We ran GGA-PBEsol on tetragonal Ti4N5 (1 0 0) (space group I4/m) (9.9 Å thick film) and found that its calculated band gap Eg is 0.00 eV.
We ran HSE on cubic ScAgCuIn (1 1 0) (space group F-43m) (6.9 Å thick film) and found that its calculated band gap Eg is 0.00 eV.
When orthorhombic Ba2SiGe3 (space group Imm2) is calculated with GGA-PBEsol, the calculated band gap Eg is 0.00 eV.
When CuTa2O6 (phase not stated) is measured, the band gap is 2.4 eV (approximate). When orthorhombic CuTa2O6 (space group Imm2) is calculated with HSEsol, the calculated band gap Eg is 3.01 eV.
When tetragonal LaRhSn3 (space group I4mm) is calculated with HSE, the calculated band gap Eg is 0.00 eV.
Experimentally, BaZrN2 (P4/nmm) has a band gap of 1.97 eV (polycrystal, optical absorption edge). We ran LDA on tetragonal BaZrN2 (space group P4/nmm) and found that its calculated band gap Eg is 1.00 eV.
When tetragonal Li2BaGeO4 (space group I-42m) is calculated with HSE, the calculated band gap Eg is 5.70 eV.
Experimentally, Mo2C (phase not stated) has a band gap of 0 eV (a metal, no gap). When tetragonal Mo2C (space group I4/mcm) is calculated with MN15-L, the calculated band gap Eg is 0.00 eV.
We ran HSE on the (110) surface of CoNiCuAl3 (space group P4mm) (6.1 Å film) and found that its calculated band gap Eg is 0.00 eV.
We ran HSE12s on orthorhombic CoCrO4 (1 1 0) (space group Cmcm) (8.9 Å thick film) and found that its calculated band gap Eg is 2.75 eV.
We ran vdW-DF-cx on hexagonal BaPdO3 (space group P63mc) and found that its calculated band gap Eg is 1.69 eV.
We ran HSE on orthorhombic CsPbSb (space group Cmc21) and found that its calculated band gap Eg is 0.70 eV.
When tetragonal SrNbO3 (1 0 0) (space group I4/mcm) (11.3 Å thick film) is calculated with N12, the calculated band gap Eg is 0.00 eV.
When orthorhombic La3Pt2NiZnSn2 (space group Amm2) is calculated with r2SCAN+rVV10, the calculated band gap Eg is 0.00 eV.
We ran HSE on Ru2Al3 (space group I4/mmm) and found that its calculated band gap Eg is 0.00 eV.
We ran LDA on a two-dimensional crystal of trigonal GaAl3N3Sb (space group P3m1) (N = 2 layers) and found that its calculated band gap Eg is 0.00 eV.
When orthorhombic MoO2Cl2 (space group Pmc21) is calculated with LDA, the calculated band gap Eg is 2.06 eV.
When the (010) surface of Cs2AgCl7 (space group I4/mmm) (11.3 Å film) is calculated with HSE, the calculated band gap Eg is 1.76 eV.
When Sr2AgPdNi2Au6 (space group C2) is calculated with BEEF-vdW, the calculated band gap Eg is 0.00 eV.
When tetragonal GaAl4P2As3 (1 0 0) (space group I-4m2) (7.9 Å thick film) is calculated with HISS, the calculated band gap Eg is 2.18 eV.
When monoclinic Tl3Al2GaSe4Te2 (space group Cm) is calculated with evGW@r2SCAN, the calculated band gap Eg is 0.62 eV.
When Sc4InGaN2 (space group P-6m2) is calculated with r2SCAN+SOC, the calculated band gap Eg is 0.00 eV.
We ran HISS on tetragonal Nb6NiCu (space group I4/mmm) and found that its calculated band gap Eg is 0.00 eV.
We ran MS-PBEl on orthorhombic Mg2Hf2SbAs (space group Cmcm) and found that its calculated band gap Eg is 0.00 eV.